Computed values

With rev-vdW-DF2, we obtain for a 2D form of Ge2O3 (R-3, #148) (1L) an IP of 6.10 eV.
Calculations on a (010)-oriented surface of BaAu4As2 (C2/m, #12) (13.2 Å thick film) with HISS (remark: doubtful: it includes the strain energy of another functional's geometry) yield an E_surf of 0.63 J/m2.
Calculations on a (11-20)-oriented surface of In3PSb2 (P-3m1, #164) (4.0 Å thick film) with r2SCAN yield a workfunction of 4.30 eV.
With HSE06, we obtain for a (001) surface slab of CaPtH4 (~10 Å thick, indexed on the ordered crystal's axes, outermost H replaced by Br) (remark: doubtful: this k-mesh is coarse for a metal) a workfunction of 3.26 eV.
With HSE06, we obtain for a (110)-oriented surface of Al2NP (Pmc21, #26) (12.0 Å thick film) a computed E_gap of 2.38 eV.
With r²SCAN+SOC, we obtain for a (10-10)-oriented surface of IrPd2Te6 (P-31m, #162) (6.2 Å thick film) a computed E_gap of 0.00 eV.
With r²SCAN+SOC, we obtain for a neutral nitrogen vacancy defect (site 2 of 4) in ordered Hf0.375Zr0.625N (P-1, #2) (32-atom host supercell) a near-Fermi-level density of states (DOS, window half-width ≈ 0.4 eV) of 0.313 states/eV per atom.
Calculations on a (010)-oriented surface of CuSnBiSe3 (P21/m, #11) (8.1 Å thick film) with r2SCAN yield an E_vac − E_CBM of 4.35 eV.
With AK13, we obtain for P substituting for S (site 3 of 3) in Zn6S5Te (R3) (1 in 20) (remark: doubtful) a net magnetic moment of the simulation cell (spin only) of 1 μB.
With SCAN, we obtain for platinum-site zinc (next to 4 Fe and 8 Pd) in Fe3Pt2Pd3 (P-4m2, #115) (25% Zn-doped) a near-Fermi-level density of states (DOS, window half-width ≈ 0.4 eV) of 0.647 states/eV per atom, a spin polarisation in the vicinity of the Fermi level of -55.47 %, a net magnetic moment of the simulation cell (spin only) of 21.6 μB and a largest local magnetic moment (spin contribution) of 3.251 μB.
With r2SCAN, we obtain for the (101) surface of K2RuCl4Br2 (I4/mmm) (11.4 Å film) a total magnetic moment per atom of 0.22 μB/atom.
With r²SCAN+D3(BJ)-ATM, we obtain for a neutral palladium vacancy defect (next to 4 Cu, 4 Pd and 4 Sn) in Pd4Cu3Sn2 (C2/m, #12) (36-atom host supercell) a near-Fermi-level density of states (DOS, window half-width ≈ 0.4 eV) of 0.334 states/eV per atom.
Calculations on a neutral palladium vacancy defect (8-fold site) in LaPd2Al4Si (P4/nmm, #129) (32-atom host supercell) with HISS yield a near-Fermi-level density of states (DOS, window half-width ≈ 0.4 eV) of 0.287 states/eV per atom.
With r²SCAN+rVV10, we obtain for zirconium-site rhenium (3-fold site) in hexagonal zirconium(II) oxide (site fraction 1/18) a near-Fermi-level density of states (DOS, window half-width ≈ 0.4 eV) of 0.237 states/eV per atom.
Calculations on a (110)-oriented surface of ordered Ga0.4Al0.6N (I4/mmm, #139) (8.2 Å thick film) with HSE06 yield a computed smallest direct gap of 3.259 eV. As measured, Ga0.4Al0.6N (alloy, wurtzite, P63mc) has a band gap of 4.72 eV (film, 295 K, optical transmission).
Calculations on the (110) surface of La3GaO (P4/mmm) (8.0 Å film) with rMS-RPBEl yield a near-Fermi-level density of states (DOS, window half-width ≈ 0.2 eV) of 0.716 states/eV per atom.
Calculations on zirconium-site rhenium in zirconium oxide (Pca21, #29) (site fraction 1/8) with PBEsol (remark: doubtful) yield a computed largest energy gap near the Fermi level of 1.764 eV. Experiment gives undoped ZrO2 (phase not stated) a band gap of 5.8 eV (indirect).
With OFR2, we obtain for a neutral tin vacancy defect (site 1 of 2) in Ti2Sn2SSe7 (P3m1, #156) (36-atom simulation cell, with respect to the elemental phases) (remark: doubtful: it includes the strain energy of another functional's geometry) a formation enthalpy of 4.31 eV.
Calculations on a neutral titanium vacancy defect in lutetium dititanate (C2/m, #12) (33-atom host supercell) with PBEsol yield a net magnetic moment of the simulation cell (spin only) of 4 μB and a largest local magnetic moment (spin contribution) of 0.742 μB.
Calculations on a (110)-oriented surface of MgMnAu2 (P4/mmm, #123) (11.3 Å thick film) with BLYP yield a total magnetic moment per atom of 1.02 μB/atom.
With HISS, we obtain for a (010)-oriented surface of strontium iron niobate (P21/c, #14) (5.6 Å thick film) (remark: not the ground state; doubtful: it includes the strain energy of another functional's geometry) an E_surf of 1.05 J/m2.
Calculations on LaYIr2P2O2 (P4mm, #99) with r²SCAN+SOC yield a near-Fermi-level density of states (DOS, window half-width ≈ 0.4 eV) of 0.306 states/eV per atom.
With PBEsol+D3(BJ), we obtain for BaZnGe (P63/mmc, #194) a near-Fermi-level density of states (DOS, window half-width ≈ 0.2 eV) of 0.290 states/eV per atom.
With PBEsol, we obtain for a (0001) film of ScZr3In3 (about 12 Å thick (on the ordered crystal's own axes)) a workfunction of 4.01 eV.
With EAM (force field), we obtain for Ta2W3Al6 (Amm2, #38) (remark: doubtful: it relaxed to a cell whose proportions differ from the given one's by over 8%) a largest normal-mode wavenumber at the simulation cell's Brillouin-zone center of 299.8 1/cm and an alloy formation enthalpy from the Cmmm parent compounds Ta5Al6 and W5Al6 of -7.822 meV per atom.
Calculations on cadmium-site indium (site 1 of 8) in ordered CdS0.75Se0.25 (R3m, #160) (site fraction 1/24) with rev-vdW-DF2 (remark: doubtful: the cell, or its vacuum, may be too small for this result) yield a computed largest energy gap near the Fermi level of 0.282 eV.
Calculations on selenium-site antimony in Sr2Fe3O3Se2 (Pbam, #55) (site fraction 1/8) with WC yield a near-Fermi-level density of states (DOS, window half-width ≈ 0.4 eV) of 0.544 states/eV per atom, a spin polarisation in the vicinity of the Fermi level of -56.66 %, a net magnetic moment of the simulation cell (spin only) of 45.84 μB and a largest local magnetic moment (spin contribution) of 3.466 μB.
With PBEsol, we obtain for Sn3Pb3O8 (Pm, #6) an absorption edge at α = 10 μm⁻¹ of 1.549 eV, a reflectivity at 589 nm of 22.32 %, a real refractive index (589 nm) of 2.589, an Im(ñ) at 589 nm of 0.672, a real refractive index (193 nm) of 1.838 and an Im(ñ) at 193 nm of 1.868.
With PET-MAD-S 1.6 (machine-learned potential), we obtain for Ba4SnSi2Ge9 (Cm, #8) a G_VRH of 24.55 GPa, an isotropic Young's modulus in the Voigt–Reuss–Hill (VRH) scheme of 59.72 GPa, a largest normal-mode wavenumber at the simulation cell's Brillouin-zone center of 299.2 1/cm, an alloy formation enthalpy from the Cm parent compounds Ba4Sn3Ge9 and Ba4Si3Ge9 of -2.413 meV per atom, a Poisson's ratio νH in the Hill approximation of 0.216 and a polycrystalline longitudinal elastic wave velocity vl of 3.491 km s⁻¹.
With PBEsol, we obtain for a (110)-oriented surface of BaRuCoO5 (C2/c, #15) (10.4 Å thick film) (remark: doubtful) a near-Fermi-level density of states (DOS, window half-width ≈ 0.2 eV) of 0.663 states/eV per atom, a spin polarisation in the vicinity of the Fermi level of -21.15 % and a largest local magnetic moment (spin contribution) of 2.200 μB.
With r2SCAN, we obtain for Ti4Au4Al3Tl (P-43m, #215) a cell volume per atom of 19.3 Å^3/atom.
With HSE06, we obtain for cubic scandium(III) oxide (Ia-3, #206) a formation energy per atom of -3.76 eV per atom. In the lab, it shows a formation enthalpy of -1908 kJ/mol.